Computed values

With DD-RSH-CAM with spin-orbit coupling, we obtain for SrGa2S4 [Fddd] (on the r2SCAN structure) a calculated least direct gap of 4.82 eV.
With r2SCAN+D3, we obtain for trigonal Bi₄GeTe₇ [P3̄m1, no. 164] a lattice constant a of 4.359 Å and a lattice constant c of 24.439 Å. Measurements on it find a = 4.352 Å (hexagonal).
Calculations on CsCl-type ScRu with DFT (PBE) yield an energy of formation of -0.5 eV/atom. Measurements on it find a formation enthalpy of -89 kJ/mol (give or take 0.023, by direct synthesis calorimetry).
With hybrid DFT (HSE06), we obtain for SbSeI [Pnma] a calculated band gap of 2.1 eV. Measurements on it find an optical gap of 1.63 eV (optical absorption).
With G0W0 from PBE, we obtain for alpha-zinc phosphide (on the r2SCAN structure) a calculated least direct gap of 0.99 eV. Experimentally, it has a band gap of 1.5 eV (tetragonal, direct).
Calculations on B3 beryllium telluride with SCAN yield a lattice constant a of 5.646 Å. In the lab, BeTe (F-43m) shows a = 5.627 Å (zincblende).
Calculations on GdPt2 [Fd-3m] with rVV10 yield a lattice constant a of 7.797 Å. As measured, it has a = 7.634 Å (diffraction).
Calculations on monoclinic gallium(III) oxide with r2SCAN0 yield a lattice constant a of 12.168 Å, a lattice constant b of 3.017 Å, a lattice constant c of 5.770 Å and a cell angle β of 103.87 degrees. When it is measured, a = 4.982, c = 13.433 Å (298 K, on the paper's own axes).